Calculated properties

compound & space group & case & theory & remark & result & experimental value \\
\hline
GdPd2Si2 (gadolinium palladium silicide) & I4/mmm & - & DFT-r2SCAN & - & bulk elastic modulus 139 GPa & - \\
LaIr2Ge2 & P4/nmm & - & r2SCAN+rVV10 & - & mass per unit volume 11.99 g/cc; formation energy ΔE_cp relative to the most competing phases -62 meV/atom; E_coh per atom 6.38 eV/atom; electronic density of states at the Fermi level N(E_F) 0.52 per eV per atom & - \\
MgIn2S4 (magnesium indium sulfide) & P4122 & - & G0W0 with spin-orbit coupling & - & calculated bandgap energy 2.41 eV & - \\
Zr5Te4 (zirconium telluride) & I4/m & (110) surface plane, slab: large & r2SCAN+rVV10 & - & ΔE_ads of hydrogen calculated with this attempt's density functional -0.77 eV; ΔE_ads of nitrogen calculated with this attempt's density functional -0.67 eV; ΔΔE_ads(H − N) from the density functional used in the trial -0.10 eV & - \\
chalcopyrite magnesium germanium arsenide & - & Li-on-Mg substitution (Li_Mg) & the study of a defect (r2SCAN, against HSE06's band edges) & - & mid-gap defect formation energy in the most favourable chemical-potential limit 0.51 eV & - \\
RbVO3 (rubidium metavanadate) & Pbcm & - & DFT-r2SCAN & - & calculated bandgap energy 3.45 eV & band gap = 3.1 eV (powder, 295 K, diffuse reflectance) \\
Fe-Co-Al compound Fe5Co6Al & Immm & (001) surface plane & DFT-r2SCAN & - & r²SCAN adsorption energy of O -0.848 eV & - \\
NiBe3Cd4Sn8P16 & I-4 & - & DFT-r2SCAN & - & mass per unit volume 4.54 g/cc; formation energy ΔE_cp relative to the most competing phases 58 meV/atom; E_coh per atom 3.33 eV/atom & - \\
Tm-Mg-Ru compound Tm2Mg3Ru & P4/mmm & - & DFT-r2SCAN & - & E_f -0.27 eV/atom & - \\
PbGa2O5 & Cmcm & - & DFT-r2SCAN & - & E_f -1.57 eV/atom & - \\
In5Sn2Bi5 & C2/m & (100) surface & r2SCAN+rVV10 & - & specific surface energy 0.46 J/m^2 & - \\
Ag4ScGa3(SO4)8 & C2/m & - & r2SCANh & - & mean atomic volume 12.6 Å³ per atom & - \\
LaScTa2(PO4)4(SO4)2 & P1 & - & DFT-HSE06 & - & E_f -2.50 eV/atom & - \\
diindium pentatelluride(II) & - & - & r2SCAN+rVV10 & - & bulk elastic modulus 19 GPa & - \\
BiScS3 (bismuth scandium sulfide) & R3c & - & DFT-r2SCAN & - & mean atomic volume 24.0 Å³ per atom & - \\
La2SbTe3 & P4/nmm & - & r2SCAN+rVV10 & - & mass per unit volume 6.88 g/cc; formation energy ΔE_cp relative to the most competing phases 7 meV/atom; E_coh per atom 4.69 eV/atom; electronic density of states at the Fermi level N(E_F) 0.16 per eV per atom & - \\
MgGa2GeN4 & I-42m & - & r2SCAN+rVV10 & - & net spin moment 0.00 μ_B/atom & - \\
trirutile-type magnesium tantalate & - & - & DFT-r2SCAN & - & net spin moment 0.00 μ_B/atom & - \\
ordered Hg0.5Cd0.25Zn0.25S & I-4 & carriers: both & HSE06 with spin-orbit coupling where it matters, at 300 K & - & n-type DOS effective mass m_d* at the HSE06 level 0.13 m_0; hole density-of-states effective mass (HSE06) 1.96 m_0 & - \\
SrPt4P6 & C2/c & - & the study of doping limits (r2SCAN, against HSE06's band edges) & - & n-type pinning energy below the CBM -0.45 eV; p-type dopability limit above the valence band edge -0.80 eV & - \\
HgGa4Sb4Te & R3m & (0001) surface & DFT-r2SCAN & may be polar & specific surface energy 0.39 J/m^2 & - \\
Cu6Zn5Ge (copper zinc germanide) & P2/m & - & r2SCAN+rVV10 & - & net spin moment 0.00 μ_B/atom & - \\
Sc16AlGe15O56 & R-3m & - & DFT-r2SCAN & - & mass per unit volume 5.12 g/cc; formation energy ΔE_cp relative to the most competing phases 16 meV/atom; E_coh per atom 6.03 eV/atom; electronic density of states at the Fermi level N(E_F) 0.21 per eV per atom & - \\
Ca-Ni-In compound CaNiIn2 & Cmcm & - & DFT-PBEsol & - & mass per unit volume 6.58 g/cc; formation energy ΔE_cp relative to the most competing phases -26 meV/atom; electronic density of states at the Fermi level N(E_F) 0.48 per eV per atom & - \\